Q: What does HSE06+D3 give for Ba$_3$Sc(CO$_3$)F$_7$ (Cmcm, orthorhombic)?
A: The cell volume per atom is 15 Å3/atom.
In the lab, it shows a volume of 15.43 Å³/atom (diffraction).

Q: What does r²SCAN, harmonic give for Ra$_5$Nb$_4$O$_{15}$ (P$\bar{3}$m1, trigonal)?
A: The lowest optical phonon frequency ω$_{opt}$(Γ) in r2SCAN (< 0 if imaginary) is 36 cm^-1, the largest vibrational wavenumber at the Brillouin-zone centre (r2SCAN, LO shift omitted) is 843 cm^-1, the min. cell-doubling phonon freq. (r2SCAN, imaginary as negative) is 25 cm^-1, the most negative vibrational frequency with the r2SCAN meta-GGA (0 if all frequencies are real) is 0 cm^-1, the maximum phonon frequency (r2SCAN) is 849 cm^-1 and the centre of gravity of the r²SCAN vibrational density of states is 301 cm^-1.